Simulation summary

Q: What does DD-RSH-CAM with spin-orbit coupling give for CdCl2 (R-3m)?
A: The calculated band gap is 6.57 eV.
Measurements on CdCl2 (R-3m) find a band gap of 6.4 eV (single crystal, near-normal-incidence reflectance).

Q: What does r²SCAN+rVV10 with independent particles and HSE06's gap give for K4HgAs2 (R-3m)?
A: The absorption coefficient at 1310 nm is 0.00 per μm.